1. scheelite-type LuVO4 (I41/a), (001) surface, 11.0 Å film: DFT (PBEsol) surface energy 0.77 J/m2
2. anatase-type SnO2 (I4_1/amd), As_O center, 1-in-20 replacement: DFT (PBE) calculated gap between filled and empty levels 0.069 eV
3. trigonal GaIn3Se2S2 (P3m1), Cl_Se center (next to 3 Ga), -3% equibiaxial strain parallel to (0001), Cl doping level 12.5%: PBE+D3(BJ) lattice constant a 3.770 Å, lattice constant c 16.59 Å, mean distance from the doped site to its 3 nearest neighbours 2.589 Å, change in volume per atom 0.324 %
4. Nb5VN6 (P-6): DFT (r2SCAN) volume 11.1 Å³/atom
5. rhombohedral KCsGe2I6 (R3m): LDA+SOC mean electron effective mass 0.25 m_e
6. orthorhombic BaNa2Si4 (Ima2), Sr_Na center (13-fold site), 1-in-8 replacement: BLYP (remark: doubtful: it includes the strain energy of another functional's geometry) substitution energy -0.13 eV
7. tetragonal Al2Ru (I4/mmm): MACE-MPA-0+D3(BJ) (machine-learned potential) formation energy -0.73 eV/atom
8. tetragonal Co9S8 (I4/mmm): LAK density of states within about 0.4 eV of the Fermi level 0.451 states/eV per atom
9. GeSi7 (R3m), B substituting for Si (site 6 of 7), 1 in 28: DFT (PBE) lattice constant a 3.847 Å, lattice constant c 37.83 Å, mean distance from the doped site to its 4 nearest neighbours 2.105 Å, change in volume per atom -2.836 %
10. monoclinic ordered Sr0.5Ca0.5Si2 (P2/c): DFT (PBE) (remark: doubtful: it includes the strain energy of another functional's geometry) energy of mixing from SrSi2 and CaSi2 in the I41/amd structure 5.670 meV/atom
11. epsilon-MoO3, 2D sheet, 2 ML: HSE06@PBE electron affinity 6.29 eV; vs lab value: MoO3 (Pnma): electron affinity = 6.4 eV
12. zircon-type HfSiO4: DFT (PBEsol) (remark: doubtful) lattice constant a 6.562 Å; vs lab value: a = 6.572, c = 5.963 Å (zircon-type tetragonal, earlier structure determination)
13. rhombohedral NbZr3C4 (R-3m), V_Zr^{×} center (site 1 of 2), pure-element reservoirs, 32-atom supercell: PET-OMAD-S (machine-learned potential) formation energy 8.50 eV
14. In (I4/mmm), (100) surface, 5.0 Å film: WC work function 4.20 eV; vs lab value: In (I4/mmm): work function = 4.12 eV
15. hexagonal BN (P-6m2): rev-vdW-DF2 lattice constant a 2.512 Å, lattice constant c 6.521 Å, density 2.312 g/cm³, mean distance to the nearest neighbour 1.450 Å, mean spacing of the layers 3.260 Å; vs lab value: a = 2.504, c = 6.661 Å (α, hexagonal); BN (cubic (β), F-43m): density = 3480 kg/m³
16. tetragonal TaNb2CN2 (I4mm), (110) surface, thickness t = 8.8 Å: DFT (r2SCAN) work function 3.25 eV
17. trigonal AlIn2Sb2As (P3m1), (11-20) surface, thickness t = 6.6 Å: DFT (PBEsol) mean distance to the nearest neighbour 2.634 Å, distance between the film's outermost nuclei 5.229 Å, shortest distance between two atoms 2.425 Å
18. trigonal HgTe (P3_221), biaxially strained by +2.25% in the (0001) plane: hybrid DFT (HSE06) calculated widest gap near the Fermi level 0.907 eV, calculated gap between filled and empty levels 0.907 eV; vs lab value: unstrained HgTe (F-43m): band gap = 0.0 eV (300 K)
19. trigonal SiGe2 (P3m1): DFT (PBEsol) calculated widest gap near the Fermi level 0.329 eV, calculated gap between filled and empty levels 0.329 eV
20. rhombohedral SnPbSSe (R3m), (11-20) surface, thickness t = 12.8 Å: PBE+SOC (remark: doubtful: it includes the strain energy of another functional's geometry) surface energy 0.20 J/m2
21. monoclinic Au5Li2 (C2/m): PET-MAD-S 1.6 (machine-learned potential) formation energy -0.30 eV/atom
22. tetragonal Ga2Pt (I4/mmm), biaxially strained by -0.8% in the (001) plane: DFT (PBE) lattice constant a 4.215 Å, lattice constant c 6.085 Å
23. orthorhombic Ti2PbBaO6 (Imm2): revPBE volume 13.7 Å³/atom
24. tetragonal InNi2La2 (P4/mbm), (101) surface, thickness t = 3.5 Å: DFT (r2SCAN) density of states within about 0.2 eV of the Fermi level 0.832 states/eV per atom
25. Cd2AsPTe6 (Cm): PET-OMat-S (machine-learned potential) (remark: doubtful: it includes the strain energy of another functional's geometry) energy of mixing from CdPTe3 and CdAsTe3 in the C2/m structure 1.560 meV/atom
26. Al4SbPAs2 (Pm): DFT (r2SCAN) mean electron effective mass 0.24 m_e
27. trigonal SiC (P3m1), P_C center (site 5 of 5), 1-in-20 replacement: DFT (PBEsol) (remark: doubtful) net spin moment of the cell 0.218 μB, largest spin moment on one atom 0.003 μB
28. orthorhombic Ge2PBr (Pmn2_1), 2D sheet, 1 layer thick: DFT (r2SCAN) ionization energy 5.69 eV
29. CdZnTe2 (P3m1), (11-20) surface, 4.4 Å film: PBE0@PBE electron affinity 2.60 eV
30. ZrSiO4, (110) slab, approximately 9 Å thick, with Se on the outermost O sites: DFT (LDA) ionization energy 5.58 eV
31. NbTaTi2O8 (C2/m): DFT (PBE) largest spin moment on one atom 0.489 μB
32. orthorhombic Sn3Ge2SiN8 (Imm2): DFT (r2SCAN) lattice constant a 6.047 Å, lattice constant b 6.109 Å, lattice constant c 8.567 Å